Si<sub>6</sub>GeCSn<sub>4</sub> (space group No. 5) by PET-OMAD-S (machine-learned potential) => G<sub>VRH</sub> 35.10 GPa, Hill Young's modulus E<sub>H</sub> 90.88 GPa, highest Gamma-point phonon wavenumber of the calculated cell 587.6 cm-1, mixing enthalpy with respect to Imm2 Si<sub>3</sub>GeSn<sub>2</sub> and Imm2 Si<sub>3</sub>CSn<sub>2</sub> -28.55 meV atom⁻¹
(010)-oriented Ta<sub>2</sub>NbN<sub>3</sub> surface (space group No. 38), film thickness 4.4 Å by r2SCAN => DOS within ~0.2 eV of E<sub>F</sub> 0.888 states/eV per atom
Be<sub>4</sub>TeO<sub>7</sub> (space group No. 216) by HSE06@PBE (remark: doubtful) => theoretical largest energy gap near the Fermi level 3.297 eV
(001)-oriented PbWS<sub>4</sub> surface (space group No. 88), film thickness 15.5 Å by LDA => electron affinity 5.36 eV
ordered In<sub>0.5</sub>Ga<sub>0.5</sub>N (space group No. 156) by PET-MAD-S 1.6 (machine-learned potential) => average volume per atom 13.4 Å³/atom
LuN (space group Fm-3m) by PBE+D3(BJ) => average volume per atom 12.9 Å³/atom; vs experiment: volume 13.53 Å³/atom (diffraction)
Ge2Sc2SeTe4 (space group Cm), (010) surface, 8.6 Å film by WC => electron affinity 3.90 eV
Pt2Si3 (space group P63/mmc), (11-20) surface, 7.9 Å film by PBE => work function φ 4.95 eV
Co3NiGeSi3 (space group Amm2) by AM05 => theoretical energy gap 0.00 eV
Sr<sub>2</sub>NbTiO<sub>6</sub> (space group No. 123), neutral O vacancy (next to 2 Nb), 30-atom cell, chemical potentials of the pure elements by LAK (remark: doubtful: it includes the strain energy of another functional's geometry) => ΔE<sub>f</sub> 6.20 eV
AlBN<sub>2</sub> (space group No. 115), neutral antisite Al on the B sublattice, 32-atom cell, chemical potentials of the pure elements by PBEsol (remark: doubtful: it includes the strain energy of another functional's geometry) => ΔE<sub>f</sub> -1.13 eV
GaAlNAs (space group No. 156) by PBEsol => DOS within ~0.4 eV of E<sub>F</sub> 0.120 states/eV per atom
yttrium tantalum chloride (YTaCl₈) (space group P2) by PET-OMat-S+D3(BJ) (machine-learned potential) => average volume per atom 27.9 Å³/atom
(100)-oriented TiSe surface (space group No. 62), film thickness 9.6 Å by LDA (remark: doubtful: it includes the strain energy of another functional's geometry) => specific surface energy 1.63 J m-2
KLiSnN2 (space group P-4m2), In substituting for Sn, 16.7% In by r2SCAN => maximum spin magnetic moment on a single atom 0.143 μB
K<sub>3</sub>Cl<sub>2</sub>Br (space group No. 187), neutral K vacancy (next to 3 Br and 3 Cl), 24-atom cell, chemical potentials of the pure elements by PBE => ΔE<sub>f</sub> 4.62 eV